Calculated properties

When orthorhombic FeB₄ is calculated with RPBE, the volume is 7.2 Å^3/atom. In experiments on it, the volume is 7.28 Å³/atom (diffraction). When ordered LaTa₀.₅Nb₀.₅O₄ (space group C2, #5) is calculated with r²SCAN, the lattice constant a is 7.290 Å, the unit-cell edge length b is 11.49 Å, the unit-cell edge length c is 5.179 Å, the ρ is 6.791 g cm⁻³, the avg. NN distance r_NN is 1.981 Å and the cell angle beta (conventional cell) is 130.0 degrees. We ran PBE+D3 on ordered In₀.₅Ga₀.₅Te (space group P-6m2, #187) and found that its calculated VBM–CBM gap is 0.21 eV. We ran PET-MAD-S 1.6 (machine-learned potential) on Ti₃WC₄ (space group Pm-3m, #221) and found that its volume is 10.2 Å^3/atom. When CdZn4S5 (space group I-4m2) is calculated with GGA-PBE, the bulk modulus is 66 GPa. When InBN₂ (space group Pmm2, #25) is calculated with vdW-DF2 (remark: doubtful), the orientationally averaged effective hole mass (harmonic average) is 0.401 mₑ. When Ge₅C₃ (space group P3m1, #156) (at 4 GPa) is calculated with GGA-PBEsol, the volume is 14.8 Å^3/atom. We ran TPSS on PtAl (space group R-3m) and found that its volume is 14.9 Å^3/atom.